Computed values

r²SCAN run on tetragonal Pb2SeS in #123, -0.75% biaxial strain in the (001) plane finished: volume per atom = 27.7 Å^3/atom
r²SCAN run on orthorhombic Ca3SiO in #74 finished: volume per atom = 20.9 Å^3/atom [expt.: Ca3SiO (Pnma): volume 20.98 Å³/atom (diffraction)]
r2SCAN+D3(BJ) run on POCl3 in Pmn21 finished: calculated direct band gap = 5.289 eV
SevenNet-0 (machine-learned potential) run on tetragonal NbAu2Co in #123 (remark: doubtful: it relaxed to a cell whose proportions differ from the given one's by over 8%) finished: volume per atom = 16.2 Å^3/atom
LDA run on orthorhombic Se in #20, -3% uniaxial strain along [010], other dimensions held finished: conduction-band effective mass = 0.86 m₀
r2SCAN+SOC run on Ce3Ni2B2N3 in I4/mmm finished: electronic DOS in a window of about ±0.2 eV centered on the Fermi energy = 0.997 states/eV per atom
PBEsol run on TaCo2Al in Fm-3m, +1% biaxial strain in the (110) plane finished: electronic DOS in a window of about ±0.2 eV centered on the Fermi energy = 0.454 states/eV per atom, Fermi-surface average of vF = 2.802 10⁵ m/s, spin polarisation near the Fermi level = 13.38 %, maximum local spin moment = 0.980 μB, MCA energy (positive for easy-axis anisotropy) = -0.022 meV atom⁻¹, K_MCA (> 0 for an easy axis) = -0.278 MJ/m³ [expt.: unstrained TaCo2Al (Fm-3m): ordered moment 0.75 μB (for Co)]
TM run on Au5Li in P-62m finished: heat of formation = -0.16 eV per atom